First-principles data

Sr2N [Fd-3m]
functional: optB86b-vdW
formation enthalpy: -0.67 eV/atom

Mg2Si5O12 [C222]
functional: r²SCAN
formation enthalpy: -2.98 eV/atom

HgCdS2 [I-42d]
functional: r2SCAN+rVV10
formation enthalpy: -0.49 eV/atom

TlCuO [I4/mmm]
functional: r2SCAN+U
formation enthalpy: -0.61 eV/atom

Tl3LaS3 [P21/m]
functional: r2SCAN+rVV10
formation enthalpy: -1.17 eV/atom

Na2Zn4W4SiO16F6 [C2/m], no spin
functional: r2SCANh
formation enthalpy: -2.44 eV/atom

CuAuAl2Te4 [I-4]
functional: r²SCAN
formation enthalpy: -0.39 eV/atom

NiBi2 [Fm-3m]
functional: r2SCAN+rVV10
formation enthalpy: 0.09 eV/atom

Ga3Mo4Se11 [P321]
functional: r2SCAN+rVV10
formation enthalpy: -0.72 eV/atom

In5Al4P9 [I-4m2]
functional: r2SCAN+rVV10
formation enthalpy: -0.51 eV/atom

Pd5BH4 [I4]
functional: r²SCAN
formation enthalpy: -0.08 eV/atom

BAsO3 [Cc]
functional: r²SCAN
formation enthalpy: -1.86 eV/atom

bixbyite La2O3
functional: r²SCAN
formation enthalpy: -3.68 eV/atom
measured: La2O3 (A-type hexagonal, P-3m1): formation enthalpy -1793.7 kJ/mol, or -3.7181 eV/atom

OsPtP4 [P21]
functional: r²SCAN
formation enthalpy: -0.63 eV/atom

CsKMg2H2F4 [Pmmm]
functional: r2SCAN+rVV10
formation enthalpy: -2.47 eV/atom

Y2AlGe2 [Immm]
functional: r²SCAN
formation enthalpy: -0.82 eV/atom

Cu2BeSnTe4 [I-4]
functional: r2SCAN+rVV10
formation enthalpy: -0.23 eV/atom

Pd2AgHg [P4/mmm]
functional: r²SCAN
formation enthalpy: -0.18 eV/atom

AcPdGe3 [I4mm]
functional: PBEsol
formation enthalpy: -0.74 eV/atom

Pb2I3Cl [Pmn21]
functional: rev-vdW-DF2
formation enthalpy: -0.78 eV/atom

VOs3B4 [P-6m2]
functional: r²SCAN
formation enthalpy: -0.26 eV/atom

CaAg2Sc2V2SiO12 [I41/acd]
functional: r²SCAN
formation enthalpy: -2.73 eV/atom

VAg4Au4 [I4/mmm]
functional: r²SCAN
formation enthalpy: -0.03 eV/atom

ZnBeSe2 [P-4m2]
functional: HSE06
formation enthalpy: -0.87 eV/atom

Mo2Al2GeSi [P4mm]
functional: r²SCAN
formation enthalpy: -0.24 eV/atom

Ca5Sm2Rh [R-3m]
functional: r²SCAN
formation enthalpy: -0.20 eV/atom

PdGeTe [P213]
functional: r2SCAN+rVV10
formation enthalpy: -0.30 eV/atom

NH4In4IBr4 [P21/m]
functional: r2SCAN+rVV10
formation enthalpy: -0.62 eV/atom

TcGa2Ge [Cmce]
functional: r2SCAN+rVV10
formation enthalpy: -0.02 eV/atom

Hg2CdZnSeS3 [P21]
functional: r2SCAN+rVV10
formation enthalpy: -0.52 eV/atom

beta-BeO
functional: r²SCAN
formation enthalpy: -2.96 eV/atom
measured: BeO (P63mc): formation enthalpy -3.158 eV/atom (298 K, Kubaschewski thermochemical tables)

MgCdZnAs2 [I41/acd]
functional: r2SCAN+rVV10
formation enthalpy: -0.37 eV/atom